Computed values

r2SCAN gives hexagonal Na3Bi (P63/mmc) an average volume per atom of 30.6 A^3/atom.
AM05 gives 4H-Si (P63/mmc) an average volume per atom of 20.1 A^3/atom. In the lab, Si (Fd-3m) shows a volume of 20.02 Å³/atom (diffraction).
r2SCAN gives TiMo (Pm-3m) an average volume per atom of 15.7 A^3/atom.
PBEsol gives ordered In0.8Al0.2N (C2/m) (under biaxial strain of -1% in the (001) plane) an average volume per atom of 11.6 A^3/atom.
EAM (force field) gives bcc Ta (at p = 12 GPa) an average volume per atom of 17.1 A^3/atom. As measured, Ta (Im-3m) at ambient pressure has a volume of 18.01 Å³/atom (diffraction).
PBEsol gives K2HgZnAs2 (P-6m2) an average volume per atom of 27.9 A^3/atom.
PBE predicts that WSiC2 (R3m) has an average volume per atom of 11.8 A^3/atom.
PBEsol gives PbSnSeTe (P4/mmm) (at 1 GPa) an average volume per atom of 29.5 A^3/atom.
PBEsol predicts that Cs4V2S5 (Cm) (-0.8% biaxial strain in the (010) plane) has an average volume per atom of 39.3 A^3/atom.
PET-OMAD-S (machine-learned potential) gives TiNbGe4 (Amm2) an average volume per atom of 16.0 A^3/atom.
PBEsol gives ZrVN2 (R-3m) an average volume per atom of 10.1 A^3/atom.
PBEsol predicts that ordered W0.5Mo0.5Si2 (Cmme) has an average volume per atom of 13.3 A^3/atom.
PBEsol predicts that In2GaN3 (P3m1) has an average volume per atom of 14.1 A^3/atom.
PET-OMat-S (machine-learned potential) gives W2MoO9 (Cmmm) an average volume per atom of 15.5 A^3/atom.
PBE+U gives Rb2TlFeF6 (Fm-3m) an average volume per atom of 19.7 A^3/atom.
PBE gives PdCoSe2 (R-3m) (under biaxial strain of +1.2% in the (0001) plane) an average volume per atom of 18.9 A^3/atom.
PBEsol+D3(BJ) gives SrAgSeF (P4/nmm) an average volume per atom of 18.6 A^3/atom.
SevenNet-0 (machine-learned potential) gives BaPbSn2O6 (P4/mmm) (under biaxial strain of -1.6% in the (001) plane) an average volume per atom of 14.1 A^3/atom.
revTPSS predicts that Zn3PBi (Pmm2) (under biaxial strain of +2.4% in the (001) plane) has an average volume per atom of 21.5 A^3/atom.
PBEsol gives ordered In0.25Ga0.75Sb (P-4m2) an average volume per atom of 30.1 A^3/atom.
SevenNet-0 (machine-learned potential) gives BaLaTi2O6 (Fm-3m) an average volume per atom of 12.7 A^3/atom.
MACE-MPA-0+D3(BJ) (machine-learned potential) predicts that MgZnO2 (P-6m2) has an average volume per atom of 11.3 A^3/atom.
TPSS gives ordered Mo0.375W0.625N (C2/m) (-1.2% [001] uniaxial strain) an average volume per atom of 10.0 A^3/atom.
LDA gives Ga2PAs (P3m1) (P3m1 order with 17% unlike pairs) an average volume per atom of 21.2 A^3/atom.
PBEsol predicts that PdNiGe2 (Pmn2_1) (-1% [001] uniaxial strain) has an average volume per atom of 14.5 A^3/atom.
LDA gives t-Te an average volume per atom of 31.0 A^3/atom. When Te (P3121) is measured, the volume is 33.99 Å³/atom (diffraction).
MACE-MPA-0 (machine-learned potential) gives Ta2MoWSi8 (C222) an average volume per atom of 13.9 A^3/atom.
PBE predicts that Nb4C3N (Fmm2) has an average volume per atom of 11.4 A^3/atom.
GFN1-xTB (tight binding) gives Ga3AlPAs3 (Pm) an average volume per atom of 23.0 A^3/atom.
PBE gives MgSnSi2O7 (C2) an average volume per atom of 11.6 A^3/atom.
PBEsol predicts that LiH2OCl (Cmcm) has an average volume per atom of 10.7 A^3/atom. Experiment gives it a volume of 11.26 Å³/atom (173 K, diffraction).
PBEsol predicts that Si5C3Ge2 (Imm2) has an average volume per atom of 13.8 A^3/atom.